{"formula": "Sb2Te3", "sg": "No. 166", "case": "under biaxial strain of -4.5% in the (0001) plane", "xc": "MACE-MPA-0+D3(BJ) (machine-learned potential)", "average volume per atom [Å³/atom]": 30.3, "measured": "unstrained Sb2Te3 (R-3m): volume = 31.97 Å³/atom (302 K, diffraction)"}
{"formula": "LuYOsMg", "sg": "No. 216", "xc": "PBE", "average volume per atom [Å³/atom]": 21.4}
{"formula": "marcasite FeS2", "sg": "No. 58", "xc": "PET-OMAD-S (machine-learned potential)", "average volume per atom [Å³/atom]": 13.0, "measured": "volume = 13.61 Å³/atom (diffraction)"}
{"formula": "PtCuAl4", "sg": "No. 65", "case": "pressurized to 12 GPa", "xc": "EAM (force field)", "average volume per atom [Å³/atom]": 15.4}